| formula | space group | system | functional | remark | result | experimental value |
|---|---|---|---|---|---|---|
| Pb2SnHgTe4 | #139 | - | DFT-PBEsol | - | energy relative to the ordered P4mm structure 2.670 meV/atom | - |
| Ba2Mn2As2O | #194 | - | DFT-PBEsol | not the ground state | transverse sound velocity v_t of the polycrystalline aggregate 2.369 km/s; elastic-constant Debye temperature T_D 275.4 K | - |
| GeSiO4 | #20 | - | DFT-PBEsol | - | distance from Ge to its farthest first-shell neighbor 1.761 Å | - |
| CO2 | P6222 | at 3 GPa | DFT-r2SCAN | - | average electron effective mass 1.20 m_0 | - |
| MnPtAlSn | F-43m | - | PET-OMat-S (machine-learned potential) | without LO-TO splitting | highest-frequency Γ mode without LO–TO splitting 210 1/cm | - |
| lanthanum orthoferrite | #221 | - | DFT-PBE | - | net spin moment 0.59 μ_B/atom | LaFeO3 (orthorhombic perovskite, Pnma): saturation moment per atom 0.0088 μB (single crystal, in a saturating field, weak ferromagnetic moment of canted antiferromagnet, bulk) |
| Ga2AlPAs2 | Pm | - | SevenNet-0 (machine-learned potential) | - | softest optical mode frequency at q = 0 (negative if unstable) 62.26 1/cm | - |
| Co3NiTi2 | #38 | cell parameters taken from Co3NiIn2 | DFT-PBEsol | - | D(E) averaged from about 0.2 eV below to about 0.2 eV above E_F 1.250 states/eV per atom; spin polarisation near the Fermi level -47.05 %; maximum spin magnetic moment on a single atom 0.969 Bohr magnetons | - |
| antifluorite lithium sulphide | - | -2% (001) biaxial strain | DFT-PBEsol | - | energy difference ΔE with respect to the unstrained lattice 3.733 meV/atom; avg. in-plane stress (+ = tension) -2.040 GPa | - |
| GeSi3C4 | #25 | -2% (001) biaxial strain | GFN1-xTB (tight binding) | doubtful: it relaxed to a cell whose proportions differ from the given one's by over 8% | D(E) averaged from about 0.2 eV below to about 0.2 eV above E_F 0.307 states/eV per atom; energy difference ΔE with respect to the unstrained lattice 9.241 meV/atom; avg. in-plane stress (+ = tension) -5.299 GPa | - |
| Ag2BeSiO4 | Pc | - | DFT-r2SCAN | doubtful: it includes the strain energy of another functional's geometry | ΔE_f -1.96 eV per atom | - |
| TiGe | #194 | P63/mmc before relaxation | DFT (LDA) | - | ΔE_f -0.17 eV per atom | - |
| La3MnBr3 | #221 | magnetic ordering: ferromagnetic | DFT-PBEsol | - | atomic volume 30.4 Å3/atom | - |
| TlCu6VO8 | #44 | - | PBE+U | - | maximum spin magnetic moment on a single atom 3.310 Bohr magnetons | - |
| Cs6NiCdO2 | #187 | (10-10) biaxial strain, ε_∥ = -1.5%, ε_⊥ = 0 | DFT-PBEsol | - | maximum spin magnetic moment on a single atom 1.028 Bohr magnetons | - |
| TaWCo6 | #187 | +1% (10-10) biaxial strain | DFT-PBE | - | atomic volume 11.9 Å3/atom | - |
| LaScAl2O6 | #121 | - | WC | doubtful: it includes the strain energy of another functional's geometry | ΔE_f -3.47 eV per atom | - |
| sodium lanthanum titanate | #123 | - | DFT-PBE | without LO-TO splitting | highest-frequency Γ mode without LO–TO splitting 749 1/cm | - |
| zinc germanium nitride | #14 | - | vdW-DF-cx | - | atomic volume 12.2 Å3/atom | ZnGeN2 (Pna21): volume 11.40 Å³/atom (diffraction) |
| Sc2InN3 | P4/mmm | +3% uniaxial strain along [001] | DFT-PBEsol | - | average strain perpendicular to the loading direction -0.683 % | - |
| LuPO4 | P21/c | - | DFT-PBEsol | - | ΔE_f -3.04 eV per atom | LuPO4 (I41/amd): formation enthalpy -3.378 eV/atom (powder, 298.15 K, oxide-melt solution calorimetry) |
| MgZnO2 | #164 | uniaxially strained by +1.2% along [11-20] | DFT-r2SCAN | - | atomic volume 9.6 Å3/atom | - |
| NaCu3Ru2S6 | C2/m | - | DFT-PBE | - | atomic volume 20.1 Å3/atom | - |
| MgCoO2 | Cm | - | DFT-PBE | - | atomic volume 11.9 Å3/atom | - |